Simulation summary

| compound | symmetry | system | method | result | measured |
|---|---|---|---|---|---|
| Cr2Pt4NiPd | I4/mmm | - | SevenNet-l3i5 (machine-learned potential) | transverse speed of sound in a polycrystal 2.401 km/s; elastic Debye temperature 329.3 K | - |
| AgGaTe2 | I-42d | - | rev-vdW-DF2 | volume 30.8 Å³/atom | volume = 29.51 Å³/atom (diffraction) |
| Hf3Mn2In | Cmmm | on the lattice of Hf3Ti2In | HISS | magnetic moment 1.05 μB/atom | - |
| Zr2V2W3 | R-3m | - | SevenNet-0 (machine-learned potential) | formation energy 0.04 eV/atom | - |
| ordered Na0.5Li1.5BeTe1.5S0.5 | Cm | - | optB88-vdW | calculated band gap 2.55 eV | - |
| Au2CuVTe4 | P-42m | - | HISS | elastic Debye temperature 157.7 K | - |
| wurtzite ZnTe | P63mc | +4.5% uniaxial strain along [0001], other dimensions held | HSE06 | calculated smallest direct gap 1.884 eV | ZnTe (P63mc): band gap = 2.3 eV (nanostructure, micro-photoluminescence of single nanowires at room temperature) |
| InGaAl4Sb6 | P3m1 | - | r2SCAN0 | calculated smallest direct gap 1.632 eV | - |
| η-AuSn4 | Ccce | -0.8% biaxial strain in the (010) plane | r2SCAN+SOC | density of states within about 0.2 eV of the Fermi level 0.406 states/eV per atom; energy relative to the unstrained cell 0.931 meV/atom; mean in-plane stress, positive in tension -0.838 GPa | - |
| Rb2CdZnBi2 | P-6m2 | - | BEEF-vdW | elastic constant C44 7.78 GPa; Poisson's ratio (Hill average) 0.236; longitudinal speed of sound in a polycrystal 2.503 km/s; transverse speed of sound in a polycrystal 1.472 km/s; elastic Debye temperature 140.2 K | - |
| LuPd2Si2 | I4/mmm | - | PBEsol | density of states within about 0.2 eV of the Fermi level 0.493 states/eV per atom; Drude plasma energy (mean over directions) 5.504 eV; Drude plasma energy (in the basal plane) 4.661 eV; Drude plasma energy (along c) 6.887 eV; resistivity times mean free path, ρλ (mean over directions) 10.69 10⁻¹⁶ Ω m²; resistivity times mean free path, ρλ (in the basal plane) 13.89 10⁻¹⁶ Ω m² | - |
| ordered LiIn0.5Al0.5SeS | C2 | - | r2SCAN+D3(BJ) | static dielectric constant 7.4 | - |
| AgPdSn2 | P4/mmm | - | r2SCAN+SOC | formation energy -0.06 eV/atom | - |
| NbAu | P21/m | - | HSE12+SOC | density of states within about 0.2 eV of the Fermi level 0.571 states/eV per atom; mean Fermi velocity 5.472 10⁵ m/s | - |
| ordered SrCdSi0.5Ge0.5 | P4mm | - | HISS | density of states within about 0.2 eV of the Fermi level 0.115 states/eV per atom | - |
| BaMgAl | I4/mmm | - | r2SCAN+SOC | formation energy -0.16 eV/atom | - |